DFT results

crystal; space group; system; method; remark; result; lab value
VTe3; P2_1/m; 2D sheet, 1L nanosheet; HSE06+D3(BJ); -; theoretical E_g 0.0 eV; -
HfPdAgIn; F-43m; -; r2SCAN+SOC; -; mean density of states in a window of roughly ±0.4 eV centred on E_F 0.372 states/eV per atom; -
DyCu4In; F-43m; Lu_Dy center, 1 out of 4; DFT (PBEsol); -; "cell length a 7.114 angstrom; average nearest-neighbor distance at the 16-coordinate dopant site 2.967 angstrom; per-atom volume change ΔV/V_0 -0.608 %"; -
LaCoC; P2_1/c; -; HSE06 hybrid DFT; doubtful; theoretical direct band gap 0.504 eV; -
CdSnO3 (cadmium metastannate); R3c; -; PBEsol+D3; -; theoretical direct band gap 0.723 eV; CdSnO3 (Pnma): band gap = 3.0 eV (powder)
RuCo2Ni3Al6; I4mm; V_Ni (q = 0) center (site 2 of 3), 24-atom cell, chemical potentials of the pure elements; DFT (PBEsol); -; ΔE_f 1.6 eV; -
AuCuZn2; Pmmn; -; DFT (PBEsol); -; mean density of states in a window of roughly ±0.2 eV centred on E_F 0.280 states/eV per atom; -
TiNbSb; I4mm; (100) slab, film thickness 8.8 Å; r2SCAN meta-GGA; -; theoretical E_g 0.0 eV; -
ScIrGa; P-62m; (10-10) surface, 18.2 Å film; HSE06 hybrid DFT; doubtful: it includes the strain energy of another functional's geometry; E_surf 1.7 J m-2; -
MnAl4; I4/m; -; r2SCAN meta-GGA; doubtful; volume per atom 15 Å³/atom; -
U2PN2; P-3m1; (10-11) slab, film thickness 8.7 Å; r2SCAN meta-GGA; -; E_vac − E_F 1.9 eV; -
La2PtAl3; R-3m; Sn_Al center, 1 out of 12; r2SCAN+SOC; -; mean density of states in a window of roughly ±0.4 eV centred on E_F 0.543 states/eV per atom; -
Al2NP; Pmn2_1; H_i (q = 0) center, 32-atom cell, chemical potentials of the pure elements; HSE06 hybrid DFT; doubtful: it includes the strain energy of another functional's geometry; ΔE_f 0.7 eV; -
MoAl; P4/nmm; (100) surface, 4.8 Å film; PBEsol+DMFT; -; "largest paramagnetic-state d-shell local moment at long times 0.279 Bohr magnetons; highest instantaneous on-site magnetic moment of the d electrons 1.866 Bohr magnetons; quasiparticle mass enhancement 1.163"; -
Cd3Sn2PbAs3Sb3; Cm; -; r2SCAN meta-GGA; -; bulk modulus 43 GPa; -
PdSn2; Fm-3m; -; r2SCAN meta-GGA; -; "cell length a 6.497 angstrom; volumetric mass density 8.327 g/cm3; mean nearest-neighbour (NN) spacing 2.813 angstrom; mean separation ⟨d⟩ between palladium and its 8 closest neighbors 2.813 angstrom"; -
ZrNb2Al4; I4/mmm; -; BEEF-vdW; -; volume per atom 18 Å³/atom; -
Ga2TeSe; P3m1; sheet, 1 layer; PBE0@PBE; doubtful; CBM depth below vacuum 3.1 eV; -
Sr2RuH6; Fm-3m; (111) slab, film thickness 13.0 Å; HISS+SOC; -; theoretical direct band gap 3.776 eV; -
V11Ru; C2/m; Hf_V center (site 3 of 5), 1 out of 22; DFT-LDA; -; mean density of states in a window of roughly ±0.4 eV centred on E_F 1.315 states/eV per atom; -
InAlBP3; Imm2; (010) slab, film thickness 3.7 Å; DFT (PBEsol); -; "mean nearest-neighbour (NN) spacing 2.139 angstrom; slab thickness between the outermost nuclei 3.531 angstrom; shortest interatomic distance d_min 1.895 angstrom"; -
ordered Cs0.4Li0.6At; C2/m; Pb_Li center (6-fold site), 1 out of 9; DFT (PBEsol); -; "theoretical width of the largest electronic gap close to E_F 2.014 eV; theoretical gap between the highest occupied and lowest unoccupied levels 0.473 eV"; -
In7P5Sb2; Cm; -; AM05; -; theoretical gap between the highest occupied and lowest unoccupied levels 0.000 eV; -
Ti2AgAl3; Cmmm; (010) slab, film thickness 12.4 Å; r2SCAN+SOC; -; mean density of states in a window of roughly ±0.2 eV centred on E_F 0.654 states/eV per atom; -